formula	symmetry	case	functional	cell volume per atom [Å^3/atom]	observed
YAlN2	P3m1, no. 156	under biaxial strain of -2% in the (0001) plane	DFT-LDA	13.5	-
CaNi2Si2	I4/mmm	-	PET-OMAD-S (machine-learned potential)	14.9	-
YPd2Si2	I4/mmm	-	PET-OMAD-S (machine-learned potential)	16.6	-
GaAlAs2	P-4m2, no. 115	-	GFN1-xTB (tight binding)	22.8	-
B2 TaW	-	superlattice with 1/1 periodicity	r2SCAN meta-GGA	16.8	-
L12 MgAg3	-	under biaxial strain of -2.4% in the (001) plane	r2SCAN meta-GGA	17.3	unstrained MgAg3 (Pm-3m): volume = 17.34 Å³/atom (diffraction)
TaGe3	I4/mmm	-	DFT (PBEsol)	16.8	-
CuAu-ordered InGaSb2	P-4m2	-	DFT (PBEsol)	31.6	-